Calculations on VPd3 [Pm-3m] (+1.5% uniaxial strain along [111]) with HISS (remark: not the ground state; doubtful) yield a volume of 15.6 Å³ per atom. Experimentally, unstrained VPd3 (I4/mmm) has a volume of 14.34 Å³/atom (diffraction). With WC, we obtain for sphalerite-type cadmium telluride (+2% biaxial (111) strain at constant perpendicular cell length) an energy relative to the unstrained cell of 7.367 meV/atom and a mean in-plane stress, positive in tension of 1.793 GPa. With DFT (PBEsol), we obtain for monoclinic AlGaS₂Se [#8] ((100) biaxial strain, ε = +0.5%) a lowest optical phonon at the zone centre (negative if imaginary) of 83.69 cm⁻¹, a mean electronic relative permittivity of 6.086 and a long-wavelength refractive index (mean over directions) of 2.467. Calculations on orthorhombic ordered Sc₀.₅In₀.₅N [#38] with PET-OMAD-S (machine-learned potential) yield an energy of formation of -0.91 eV per atom. With SevenNet-0 (machine-learned potential), we obtain for tetragonal Mn₂LaGeSi [#107] a shear modulus (Hill average) of 35.01 GPa, a Young's modulus (Hill average) of 93.48 GPa, an elastic constant C11 of 132.7 GPa, an elastic constant C12 of 88.12 GPa, an elastic constant C13 of 74.08 GPa and an elastic constant C33 of 118.1 GPa. With SevenNet-0 (machine-learned potential), we obtain for tetragonal Ti₂CO [#141] (remark: without LO-TO splitting) a top optical phonon of 651 cm⁻¹. Calculations on orthorhombic ordered TaAs₀.₅P₀.₅ [#44] with DFT (PBEsol) (remark: doubtful) yield an electron-phonon coupling constant λ of 0.047 and an electrons' mean free path at 300 K of 46.87 nm. With DFT (r2SCAN), we obtain for Ni2Te [P63/mmc] an energy of formation of 0.09 eV per atom. With hybrid DFT (HSE06), we obtain for rhombohedral Cr₃N₂ [#166] a lowest optical phonon at the zone centre (negative if imaginary) of 152.9 cm⁻¹. With hybrid DFT (HSE06), we obtain for orthorhombic PtRb₂Se₂ [#71] ((100) biaxial strain, ε = +2.4%) a theoretical smallest direct gap of 2.621 eV, an energy relative to the unstrained cell of 5.428 meV/atom and a mean in-plane stress, positive in tension of 1.192 GPa. Calculations on orthorhombic ordered In₀.₅Al₀.₅P₀.₅As₀.₅ [#25] with PET-OMAD-S (machine-learned potential) yield an energy of formation of -0.33 eV per atom. Calculations on monoclinic Mo₂Ti₂C₃ [#12] ((001) biaxial strain, ε = +2.25%) with hybrid DFT (HSE06) yield a volume of 11.5 Å³ per atom. With DD-r2SCANH, we obtain for rhombohedral Zn₃Be₂Se₅ [#160] a theoretical band gap of 3.54 eV. With DFT (PBEsol), we obtain for davemaoite (calcium metasilicate) [#221] ((110) biaxial strain, ε = +1.5%) a static permittivity of 25.5. When unstrained CaSiO3 (wollastonite, P-1) is measured, the static permittivity is 6 (at 10 kHz). Calculations on tetragonal ordered ZnSe₀.₇₅Te₀.₂₅ [#121] with DFT (PBEsol) yield a mean electron mass of 0.09 electron masses. Calculations on CsCl-type cobalt monosilicide (under +6.75% shear between [001] and [110]) with DFT (r2SCAN) yield a net moment of 0.46 μB per atom. With DFT (PBEsol), we obtain for trigonal Ga₅InP₃As₃ [#156] a volume of 22.2 Å³ per atom. Calculations on orthorhombic AlZn₂Ba₂ [#71] with DFT-LDA (remark: doubtful: it includes the strain energy of another functional's geometry) yield an energy of formation of -0.20 eV per atom. Calculations on orthorhombic SnLi₂S₃ [#44] with DFT (PBEsol) yield a mean electron mass of 0.33 electron masses. Calculations on monoclinic Ba₆SeSTe₄ [#12] with DFT (r2SCAN) yield a mean distance from the Ba site to its 6 nearest neighbours of 3.444 Å. Calculations on tetragonal SnPt₂TiCa [#119] (constrained to the CaTiPt₂Al lattice) with DFT (r2SCAN) yield a density of states within about 0.2 eV of the Fermi level of 0.642 states/eV per atom. With PBEsol+DMFT, we obtain for orthorhombic VNbW₂Te₈ [#44] a theoretical band gap of 0.00 eV. Calculations on cubic In₆Sr₄O₁₂Te [#217] with DFT (r2SCAN) yield a theoretical smallest direct gap of 1.519 eV. With DFT (r2SCAN), we obtain for monoclinic magnesium tantalate [#12] (remark: without LO-TO splitting) a top optical phonon of 872 cm⁻¹. Calculations on YInO3 [P63/mmc] (on the lattice of LaInO3) with hybrid DFT (HSE06) yield a lowest optical phonon at the zone centre (negative if imaginary) of -70.36 cm⁻¹. With MACE-MPA-0 (machine-learned potential), we obtain for Gd3Cu2AgO6 [C2/m] an energy of formation of -2.41 eV per atom. Calculations on Fe5Sn [Cmmm] with DFT (r2SCAN) yield an energy of formation of 0.09 eV per atom. Calculations on monoclinic SnCoSi [#11] with DFT (PBEsol) yield a bulk modulus of 124 GPa. Calculations on tetragonal Al₅MoSc₂ [#107] with DFT (PBEsol) (remark: without LO-TO splitting) yield a top optical phonon of 396 cm⁻¹. With HSE06+D3, we obtain for orthorhombic ScLuTe₂BrCl [#25] ((001) biaxial strain, ε = -3%) a theoretical smallest direct gap of 1.321 eV, an energy relative to the unstrained cell of 18.24 meV/atom and a mean in-plane stress, positive in tension of -3.238 GPa. Calculations on rhombohedral SnMgTe₂ [#166] (under 0.5 GPa pressure) with rSCAN yield a theoretical band gap of 0.00 eV. Calculations on monoclinic TlAg₂ [#8] with PET-OMat-S (machine-learned potential) yield a volume of 22.1 Å³ per atom.